RbAuSe (Cmcm) / HSE06 / lattice constant a 6.912 Å / lattice constant b 8.424 Å / lattice constant c 7.117 Å; vs experiment: a = 6.782, b = 8.332, c = 6.744 Å (diffraction, on the paper's own axes)
ordered CdSe₀.₇₅Te₀.₂₅ (P3m1), neutral Cd self-interstitial, 48-site supercell / r2SCAN / calculated widest gap near the Fermi level 0.362 eV / calculated gap between filled and empty levels 0.000 eV
ZrCu₂Zn (Fm-3m), neutral vacancy on the Cu sublattice, vs. pure elements, 32 atoms/cell / r2SCAN / defect formation energy 0.9 eV
InGaAl4Sb6 (P1), neutral Sb-on-Al antisite (site 2 of 4), 24-atom cell / r2SCAN / mean outward shift of the defect site's first shell of neighbours 0.237 Å / largest shift of a host atom 0.280 Å
La3Pt2In3 (P-62m) / HSE06 / density of states within about 0.4 eV of the Fermi level 0.518 states/eV per atom
Ti₃Ru (Cmcm), (010) slab, 13.3 Å thick film / r²SCAN+rVV10+SOC / work function 4.3 eV
MnFe₂Pd₃Ni₃ (R32) / PBEsol / density of states within about 0.4 eV of the Fermi level 0.872 states/eV per atom / spin polarisation near the Fermi level -31.90 % / largest spin moment on one atom 3.455 μB / energy of mixing from FePdNi and MnPdNi in the P-6m2 structure -8.448 meV/atom
ZrNi4P2 (P42/mnm), neutral Zr vacancy, 28-atom cell, from the pure elements / r²SCAN+rVV10 / defect formation energy 3.8 eV
KOsOBr₄ (C2/m) / rVV10 / energy of formation -1.1 eV/atom
Cs₄RhO₄ (C2/m) / SCAN / net moment 0.3 μB/atom
SrZn₃ (Pmmn), (100) slab, 8.6 Å thick film / r²SCAN+SOC / density of states within about 0.2 eV of the Fermi level 0.535 states/eV per atom
Cu₂PS₄ (I-42m), Sb substituting for P, substituted fraction x = 1/8 / HSE06 (remark: doubtful: it relaxed to a cell whose proportions differ from the given one's by over 8%) / density of states within about 0.4 eV of the Fermi level 0.511 states/eV per atom
Au7CuIn2Sb2 (C2/m) / PBEsol / lattice constant a 5.554 Å / lattice constant b 5.554 Å / lattice constant c 16.87 Å
Cu₂CdGeS₃Se (Cm) / r2SCAN / calculated smallest direct gap 0.615 eV
HfSi₂, (0001) surface slab, ≈11 Å thick, Hf → Nb substitution at the outermost Hf sites / HSE06 / work function 4.0 eV
Sr₂LaSc₃Sn₂O₁₂ (R3) / HSE06 / calculated band gap 5.5 eV